First-principles data

Formula  Symmetry  Case  Method  Remark  E_vac − E_VBM [eV]  experiment
ordered In₀.₅Ga₀.₅Se  P3m1, no. 156  sheet, 2-layer-thick film  DFT-LDA  doubtful  5.90  -
(100) AlGa₂P₃ surface  Cmc2₁, no. 36  17.5 Å thick film  rSCAN  -  5.77  -
(110) 3C-silicon carbide surface  -  H-terminated 10.8 Å slab  GGA-PBE  -  5.07  -
bismuth telluroiodide (BiTeI)  P3m1, no. 156  sheet, 3-layer-thick film  PBE+D3(BJ)  doubtful  4.71  -
HfPtSe₃Te  Pm, no. 6  sheet, 2-layer-thick film  r2SCAN+D3(BJ)  doubtful  5.00  -
WMoSe4  Pmma  sheet, 2 layers  HSE06@PBE  -  5.17  -
gold(III) oxide (Au₂O₃)  Fdd2, no. 43  (010) slab, 6.4 Å thick film  r²SCAN  -  6.70  -
(010) AgGaAsBr surface  Cc, no. 9  12.5 Å thick film  GGA-PBEsol  -  4.85  -
(10-10) α-quartz silica surface  P3₁21, no. 152  10.0 Å thick film  r²SCAN  -  8.40  SiO2 (amorphous): ionisation energy 9.4 eV
(0001) A-type lanthanum oxide surface  -  18.1 Å thick film  GGA-PBE  -  5.44  -
HfSnS₄  C2/m, no. 12  sheet, 2-layer-thick film  PBE+D3(BJ)  -  6.53  -
TlI  Cmcm  sheet, 4 layers  HSE06@PBE  -  5.46  TlI (Cmcm): ionisation energy 5.6 eV (photoelectric emission)
(100) ordered Al₀.₅Ga₀.₅N surface  P-4m2, no. 115  14.1 Å thick film  r2SCAN+D3(BJ)  -  5.84  -
(100) Ba₂CaB₂O₆ surface  C2/m, no. 12  4.2 Å thick film  HSE06@PBE  -  4.89  -
3R-molybdenum disulfide  R3m, no. 160  sheet, 2-layer-thick film  DFT-LDA  doubtful  5.41  MoS2 (2H monolayer, P63/mmc): ionisation energy 6.02 eV (monolayer, UPS)
(001) beta-sodium thioantimonate surface  -  7.1 Å thick film  DFT-LDA  -  6.43  -
(100) Mg₃F₂Br₄ surface  I4/mmm, no. 139  11.8 Å thick film  GGA-PBE  -  7.25  -
(11-20) SnGe₂SeTe₂ surface  P3m1, no. 156  8.3 Å thick film  GGA-PBE  -  4.57  -
2H-SnS2  P-3m1  sheet, 3 layers  HSE  -  7.26  SnS2 (P-3m1): ionisation energy 6.44 eV (single crystal, 300 K, slight surface contamination, possible band bending, XPS)
(0001) layered hexagonal aluminum nitride surface  -  10.5 Å thick film  GGA-PBEsol  -  5.40  AlN (P63mc): ionisation energy 9.5 eV (air-exposed epitaxial film, unchanged after sputter and anneal, synchrotron ARUPS)
(110) ordered Ba₀.₅Sr₀.₅O surface  P4/mmm, no. 123  8.2 Å thick film  HSE06@PBE  -  4.25  -
Mo2S3Se  C2/m  sheet, 3 layers  HSE06@PBE  doubtful  5.17  -
MgZnSe2  -  (11-20) film, about 8 Å thick  GGA-PBEsol  -  6.05  -
ordered Sn₀.₇₅Ge₀.₂₅O  P2₁, no. 4  sheet, 2-layer-thick film  DFT-LDA  doubtful  4.88  -